Within DFT (PBE), SnWO5 (#31) is found to have a density of 6.259 g/cm³, a mean distance to the nearest neighbour of 1.900 Å, a lattice constant a of 3.817 Å, a lattice constant b of 3.893 Å, a lattice constant c of 13.66 Å and a mean distance from the Sn site to its first shell of neighbours of 1.955 Å.
Within DFT (PBE), HfWV2O8 (#3) is found to have a density of 6.538 g/cm³, a mean distance to the nearest neighbour of 1.943 Å, a lattice constant a of 5.520 Å, a lattice constant b of 5.512 Å, a lattice constant c of 5.649 Å and a β of the conventional cell of 119.0 °.
rock-salt scandium mononitride (ε_[001] = +2%, uniaxial) was studied in DFT (PBE), where its density equals 4.231 g/cm³, its mean distance to the nearest neighbour equals 2.244 Å, its shortest distance from Sc to its first shell of neighbours equals 2.244 Å, its longest distance from Sc to its first shell of neighbours equals 2.298 Å and its mean transverse strain equals -0.402 %. Experiment gives unstrained ScN (cubic, Fm-3m) a density of 4.21 g/cm³ (theoretical (fully dense) density).
Within DFT (PBE), rock-salt calcium sulphide is found to have a density of 2.562 g/cm³, a mean distance to the nearest neighbour of 2.859 Å, a lattice constant a of 5.718 Å and a mean distance from the Ca site to its 6 nearest neighbours of 2.859 Å. In the lab, it shows a density of 2.602 g/cm³ (rock salt, 298 K, X-ray density) and a = 5.69 Å (powder, X-ray diffraction).